First-principles data

| Compound | Space group | Case | Functional | Remark | Cell volume per atom [Å³/atom] | observed |
|---|---|---|---|---|---|---|
| Au4Zn | I4/mmm | - | DFT (r2SCAN) | - | 17 | - |
| ordered Mg0.4Hg0.4Zn0.2Te | R3m | R3m ordered phase, 0% dissimilar pairs | DFT (PBEsol) | - | 33 | - |
| Mg3CdZn3O7 | R3m | - | DFT (PBEsol) | - | 12 | - |
| ordered WSe1.25S0.75 | Cm | - | r²SCAN+D3(BJ) | - | 20 | - |
| KGdSSe | R3m | - | MACE-MPA-0 (machine-learned potential) | - | 29 | - |
| Lu2CuO4 | I4/mmm | - | DFT (PBEsol) | - | 12 | - |
| Sc4AsTeSeS | Imma | Imma ordered phase, 50% dissimilar pairs | BEEF-vdW | - | 21 | - |
| B2 MnPd | Pm-3m | - | PET-OMat-S (machine-learned potential) | not the ground state | 15 | volume 15.63 Å³/atom (diffraction) |
| TiRuRhAl | F-43m | - | DFT (PBEsol) | - | 14 | - |
| Ca2Ni6SnC | R-3m | - | SevenNet-0 (machine-learned potential) | - | 16 | - |
| TiNi5 | Cmmm | +0.75% biaxial strain parallel to (001) | r²SCAN+rVV10 | - | 11 | - |
| Ba3N | Cmme | - | DFT (PBEsol) | - | 40 | - |